Computed values

We ran HSE12+SOC on Cd3Zn2Se2Te3 [Imm2] and found that its atomic volume is 29.9 A^3/atom.

When WHf [P21/m, #11] is calculated with DFT-r2SCAN, the crystal density is 16.33 g/cm³, the ⟨d_NN⟩ is 2.766 Å, the lattice constant a is 2.959 Å, the b is 4.578 Å, the c-axis lattice parameter is 5.559 Å and the β angle of the conventional unit cell is 101.9 degrees.

Experiment gives unstrained Au2BaP4 (Fddd) a volume of 22.54 Å³/atom (293 K, diffraction). When Au2BaP4 [Fddd, #70] (+2% biaxial strain in the (010) plane) is calculated with N12, the atomic volume is 22.7 A^3/atom.

When Sc2Te [P-3m1, #164] is calculated with DFT-PBEsol, the atomic volume is 25.3 A^3/atom.